DFT results

DyOF (R-3m) was studied in DFT-r2SCAN, where its formation enthalpy equals -4.26 eV/atom. tetragonal zirconium silicide (Zr2Si) (I4/mcm) was studied in DFT-r2SCAN, where its volume equals 19.4 Å^3/atom. In the lab, it shows a volume of 19.29 Å³/atom (diffraction). Within DFT-r2SCAN, antiperovskite Ca3GeN (remark: the magnetic order is undecided) is found to have a magnetization M of 0.11 μB/atom. TbMgPd (P-62m) was studied in DFT-r2SCAN, where its bulk modulus K equals 76 GPa. Within phonons alone in r²SCAN, at 300 K, MgCu2-type Al2Tb is found to have an electron mean free path λ at 300 K (r2SCAN) of 5.4 nm. tetragonal AlAgGeSe4 (I-4) (carriers: electrons) was studied in DFT-HSE06, where its HSE06 minimum same-k energy spacing from the lowest conduction band to the next near the conduction band minimum (up to 5 eV) equals 1.09 eV. Within linear response in r²SCAN, Sn4As3 (R-3m) is found to have an electron-phonon coupling constant λ (r2SCAN) of 0.48. orthorhombic strontium copper oxide (Sr3Cu2O5) (Immm) was studied in r²SCAN+U, where its volume equals 14.0 Å^3/atom. Fe3Si (P4/mmm) was studied in DFT-r2SCAN, where its crystal density equals 7.07 g/cm³, its E_hull (compound itself excluded from the hull) equals 78 meV per atom, its E_coh per atom equals 4.81 eV/atom and its DOS at E_F equals 0.49 per eV per atom. Experimentally, Fe3Si (Fm-3m) has a density of 7.191 g/cm³ (single crystal, 293 K). Within a thermal average over PBEsol's bands (fitted to HSE06's), CuMg2AlSe4 (I-4) (carriers: electrons) is found to have an n-type conductivity effective mass from HSE06 bands of 0.197 m_e. orthorhombic yttrium titanium oxide (YTi2O5) (Pmn2_1) was studied in r²SCAN+DMFT at 600 K with no U on the anions, paramagnetic, at long wavelengths, where its zero-frequency electronic refractive index n(0) within DMFT equals 2.10. hexagonal La5Si3O13 (P6_3/m) was studied in DFT-r2SCAN, where its shear modulus μ equals 48 GPa and its Young's modulus (Y) equals 128 GPa. tetragonal intermetallic AgAl8 (I4/mmm) was studied in anisotropic Eliashberg theory in r²SCAN, where its anisotropic Migdal–Eliashberg critical temperature T_c (r²SCAN, SOC-corrected where applicable) equals 0.4 K. tetragonal tin vanadium oxide (SnVO4) (I4_1md) was studied in DFT-r2SCAN, where its bulk modulus K equals 206 GPa. tetragonal SnBe2SiAs4 (I-4) was studied in Boltzmann equation in r²SCAN, where its off-diagonal fraction κ_OD/κ_L at 300 K (BTE, r2SCAN) equals 0.12 %, its κ_ph anisotropy (most conductive over least conductive direction) at T = 300 K in r2SCAN equals 1.22, its lowest directional κ_L at 300 K (r2SCAN) equals 30.19 W/mK, its r2SCAN average phonon linewidth-to-frequency ratio at 300 K equals 0.3 % and its r2SCAN BTE lattice thermal conductivity at 300 K, averaged over x, y and z equals 34.70 W/mK. cubic AsTe (Fm-3m) was studied in r²SCAN+rVV10, from the optical spectrum, where its plasma frequency ω_p of the free electrons equals 11.31 eV. The (351) surface of CCl2F2 (Fdd2) was studied in r²SCAN+rVV10, where its surface formation energy equals 0.10 J/m². rhombohedral intermetallic Li3MgZn (R3m) was studied in DFT-r2SCAN, where its formation enthalpy equals -0.08 eV/atom. Within DFT-r2SCAN, hexagonal barium antimonide (Ba5Sb3) (P6_3/mcm) (remark: the magnetic order is undecided) is found to have a largest local moment of 0.06 μ_B and a saturation magnetisation μ_0M_s of 0.03 T. orthorhombic titanium tungsten oxide (Ti3W2O12) (Pbcn) was studied in r²SCANh (remark: without LO-TO splitting), where its maximum zone-center phonon frequency (no LO-TO splitting) equals 1062 1/cm. Within Boltzmann equation in r²SCAN, Mg6Ge2Si (Immm) is found to have an off-diagonal fraction κ_OD/κ_L at 300 K (BTE, r2SCAN) of 4.55 %, a r2SCAN Boltzmann-transport lattice thermal conductivity anisotropy (highest/lowest direction) at 300 K of 1.18, a lattice thermal conductivity along the least conductive direction at 300 K (BTE, r2SCAN) of 6.04 W/mK, a mean relative phonon linewidth at 300 K (BTE, r2SCAN) of 1.21 %, a r2SCAN BTE lattice thermal conductivity at 300 K, averaged over x, y and z of 6.66 W/mK and an average lattice thermal conductivity at 300 K for a grain size of 20 nm (r2SCAN) of 3.13 W/mK. Within r²SCAN+rVV10, the (101) surface of monoclinic Mg3Te2S (Cc) is found to have a surface formation energy of 0.53 J/m². tetragonal lead vanadium oxide (PbVO3) (P4mm) was studied in r²SCAN+U, quasi-harmonic to first order, where its average linear thermal expansion coefficient at 300 K (r2SCAN+U) equals 10.2 ppm/°C, its average Grüneisen parameter at 300 K (r2SCAN+U) equals 0.57, its thermal pressure coefficient (∂P/∂T)_V at 300 K (r2SCAN+U) equals 1.38 MPa/K, its coefficient of linear thermal expansion (CLTE) in the a direction at 300 K calculated with r²SCAN+U equals 5.6 ppm/°C, its b-axis thermal expansion coefficient at 300 K (r2SCAN+U) equals 5.6 ppm/°C and its c-axis thermal expansion coefficient at 300 K (r2SCAN+U) equals 19.3 ppm/°C. Within r²SCANh, of the electrons alone, at long wavelengths, tetragonal Ga2SiTe (I-42d) is found to have a Δn of 0.033 and a refractive index n of 3.380.